[WC] MnSnGe in I4mm: cell volume per atom = 17.2 Å³ per atom
[HSE06] MoIrRh3Ni3 in P-4m2: density of states within about 0.2 eV of the Fermi energy = 0.912 states/eV per atom
[WC] LiPbTeF in P4/nmm (remark: doubtful: it includes the strain energy of another functional's geometry): formation energy from the elements = -1.29 eV atom⁻¹
[PBEsol] ordered Ca₃Mo₀.₅W₀.₅O₆ in R3̄, +1% axial strain in the [112̄0] direction: calculated band gap Eg = 2.80 eV
[PBEsol+D3(BJ)] CsSrBi in P4/nmm, at 2 GPa: cell volume per atom = 41.0 Å³ per atom
[r²SCAN] ordered Ba₀.₅Ca₀.₅Rh₂In in P2/m, under biaxial strain of +1.2% in the (001) plane: length of lattice vector a = 6.019 Å, lattice constant b = 4.673 Å, c-axis lattice parameter = 7.385 Å, D_calc = 6.870 g cm⁻³, mean nearest-neighbor separation = 2.714 Å, shortest bond length from In to its first coordination sphere = 2.676 Å
[PET-OMAD-S (machine-learned potential)] In₂PbC in P6₃/mmc: Hill-averaged shear modulus GH = 25.57 GPa, E_VRH = 67.49 GPa, stiffness matrix element C11 = 127.3 GPa, stiffness matrix element C12 = 46.12 GPa, stiffness matrix element C13 = 32.14 GPa, stiffness matrix element C33 = 95.61 GPa
[HSE06] W₅Al in C2/m: calculated band gap Eg = 0.00 eV
[HSE06] tetragonal potassium metaniobate, under biaxial strain of -2% in the (110) plane: cell volume per atom = 12.6 Å³ per atom [experiment: unstrained KNbO3 (P4mm): volume 12.98 Å³/atom (diffraction)]
[r2SCAN+rVV10] H₄NiO₂F₂ in C2/m: maximum site-projected spin moment = 1.752 Bohr magnetons
[r²SCAN] Ta₃Nb₂Rh in P4/mmm, under biaxial strain of +0.75% in the (001) plane: length of lattice vector a = 3.292 Å, c-axis lattice parameter = 9.640 Å, D_calc = 13.22 g cm⁻³, mean nearest-neighbor separation = 2.820 Å, shortest bond length from Nb to its first coordination sphere = 2.836 Å, longest Nb bond length in the first coordination shell = 3.292 Å
[GFN1-xTB (tight binding)] WNb₃Se₈ in P6̄m2: cell volume per atom = 18.0 Å³ per atom
[r²SCAN] Sc₅Sb₄Se in I4/m, constrained to the Sc₅Sb₄Te lattice: stiffness matrix element C33 = 143.8 GPa, stiffness matrix element C44 = 32.40 GPa, ν_VRH = 0.228, aggregate compressional wave velocity VP = 4.746 km s⁻¹, transverse wave speed cT in a polycrystalline solid = 2.816 km s⁻¹, θD from the mean sound velocity = 315.7 K
[PBEsol] PtFe₆Ni₇ in P4/mmm, at 6 GPa: cell volume per atom = 10.9 Å³ per atom
[HSE12s] Ba2TiGeO6 in P4/mmm: lowest photon energy hν with α ≥ 10 μm⁻¹ = 4.741 eV, spectral reflectance at 589 nm = 13.96 %, optical constant n at 589 nm = 2.193, extinction coefficient κ (λ = 589 nm) = 0.000, optical constant n at 193 nm = 1.761, extinction coefficient κ (λ = 193 nm) = 0.762
[LDA+U] Rb2NaFeBr6 in Immm, spins parallel: magnetic moment = 0.50 μ_B/atom
[optPBE-vdW] ordered MgHfPt₂Sb₀.₅As₁.₅ in C2, under biaxial strain of -2.4% in the (001) plane: strain energy = 12.62 meV/atom, avg. in-plane stress (+ = tension) = -4.378 GPa
[r²SCAN] Y₇LuC₃N in R3m, at 1.5 GPa: change in cell volume = -1.985 %
[MACE-MPA-0 (machine-learned potential)] Co₄Pt₃ in I4/mmm: lowest optical-branch frequency at the BZ center (negative for an imaginary mode) = 61.62 cm^-1
[r²SCAN] Ti2InC in R3m: cell volume per atom = 15.0 Å³ per atom
[rev-vdW-DF2] Te₂O₃F₂ in P1̄, +1.2% axial strain in the [100] direction: lowest photon energy hν with α ≥ 10 μm⁻¹ = 3.531 eV, spectral reflectance at 589 nm = 16.74 %, optical constant n at 589 nm = 2.385, extinction coefficient κ (λ = 589 nm) = 0.000, optical constant n at 193 nm = 2.116, extinction coefficient κ (λ = 193 nm) = 1.451
[PBEsol] CrRh3 in Pm-3m, +3.6% uniaxial strain along [111]: magnetic moment = 0.30 μ_B/atom
[r²SCAN] MoRuCo in P6₃/mmc, +2.25% axial strain in the [11̄00] direction: density of states within about 0.2 eV of the Fermi energy = 0.600 states/eV per atom, strain energy = 7.835 meV/atom, uniaxial stress (tension positive) = 8.671 GPa
[r²SCAN] Mn₃AuN in P4̄m2, under biaxial strain of +1.5% in the (110) plane: density of states within about 0.4 eV of the Fermi energy = 0.409 states/eV per atom, maximum site-projected spin moment = 3.843 Bohr magnetons, strain energy = 4.221 meV/atom, avg. in-plane stress (+ = tension) = 3.480 GPa
[PBEsol] ZrPt₆Ag in P4/mmm (remark: without LO-TO splitting): highest phonon wavenumber at q = 0 (without LO–TO splitting) = 209 cm^-1
[r2SCAN+rVV10] NiTe₂O₆F₂ in P3̄: maximum site-projected spin moment = 1.622 Bohr magnetons
[SOGGA] PdNi₆Cu₃Sn₂ in P3̄m1: calculated band gap Eg = 0.00 eV
[GAM] Ti3Te4 in C2/m, at 4.5 GPa: calculated band gap Eg = 0.00 eV
[r²SCAN] TaMoIr₂Co₄ in Cmmm (remark: doubtful: it includes the strain energy of another functional's geometry): formation energy from the elements = -0.17 eV atom⁻¹
[PBEsol] Nb₃C in Cmcm: cell volume per atom = 14.0 Å³ per atom
[GW (G0W0 from r2SCAN)] Pb₂SnTi₃O₉ in Cmmm: calculated band gap Eg = 2.69 eV
[PET-OMat-S (machine-learned potential)] BaAgGa₃ in I4mm, sheared by +3.38% between the [001] and [100] axes: strain energy = 2.432 meV/atom, shearing stress = 0.946 GPa